Simulation summary

MACE-MPA-0 (machine-learned potential) run on hcp elemental tantalum (P63/mmc) finished: atomic volume = 19 Å³ per atom [measured: Ta (P-421m): volume = 18.41 Å³/atom (diffraction)]
PBE run on BaSrRu2O6 (Imm2), under biaxial strain of +0.5% in the (001) plane finished: atomic volume = 13 Å³ per atom
MACE-MPA-0 (machine-learned potential) run on PbSrHfZrO6 (F-43m) finished: atomic volume = 15 Å³ per atom
AM05 run on In2O (Pn-3m) finished: atomic volume = 22 Å³ per atom
LDA run on HfPtS4 (P2/m), under biaxial strain of +0.75% in the (100) plane finished: atomic volume = 19 Å³ per atom
PBE+D3(BJ) run on rock-salt cadmium monoxide finished: atomic volume = 13 Å³ per atom [measured: volume = 12.94 Å³/atom (diffraction)]
PBE run on Ti3Ge3S2O2 (C2) finished: atomic volume = 16 Å³ per atom
PBEsol run on Ca3SiS (P3m1), P = 2 GPa finished: atomic volume = 25 Å³ per atom
PET-OMat-S (machine-learned potential) run on 4H-germanium finished: atomic volume = 24 Å³ per atom [measured: Ge (Fd-3m): volume = 22.63 Å³/atom (298 K, diffraction)]
PET-OMAD-S (machine-learned potential) run on B2 LiHg finished: atomic volume = 17 Å³ per atom [measured: volume = 17.76 Å³/atom (diffraction)]
LDA run on VPt2S6 (C2/m) finished: atomic volume = 17 Å³ per atom
PET-OMat-S+D3(BJ) (machine-learned potential) run on ZrGeSi4N8 (Pm), uniaxial strain ∥ [001]: +2% finished: atomic volume = 12 Å³ per atom
PBEsol run on beta-manganese(IV) oxide, uniaxial strain ∥ [110]: +0.75% finished: atomic volume = 9 Å³ per atom [measured: unstrained MnO2 (P42/mnm): volume = 9.24 Å³/atom (diffraction)]
r2SCAN run on lithium bismuthate (P21/c) finished: atomic volume = 13 Å³ per atom
PBE+D3(BJ) run on InGaSSe (P-6m2), at 2 GPa finished: atomic volume = 24 Å³ per atom
PBE run on barium monoferrite (BaFe2S4), uniaxial strain ∥ [100]: -2% finished: atomic volume = 22 Å³ per atom
SevenNet-l3i5 (machine-learned potential) run on cubic perovskite lead titanium oxide finished: atomic volume = 13 Å³ per atom [measured: PbTiO3 (P4mm): volume = 12.68 Å³/atom (298 K, diffraction)]
revPBE run on Al2NP (R3m) finished: atomic volume = 15 Å³ per atom
r2SCAN+D4 run on CaMgO4 (P21/c) finished: atomic volume = 11 Å³ per atom
MACE-MPA-0 (machine-learned potential) run on CoPtCu (I4mm) finished: atomic volume = 13 Å³ per atom
LDA run on SrCu2As2 (P-3m1) finished: atomic volume = 20 Å³ per atom
PBE+D3(BJ) run on In2Ga2SSe3 (P3m1) finished: atomic volume = 26 Å³ per atom
PET-MAD-S 1.6 (machine-learned potential) run on cubic strontium zirconium oxide, P = 1.5 GPa finished: atomic volume = 14 Å³ per atom [measured: SrZrO3 (Pnma) at ambient pressure: volume = 13.79 Å³/atom (diffraction)]
PBE+U run on Gd3WB7 (Cmcm) finished: atomic volume = 12 Å³ per atom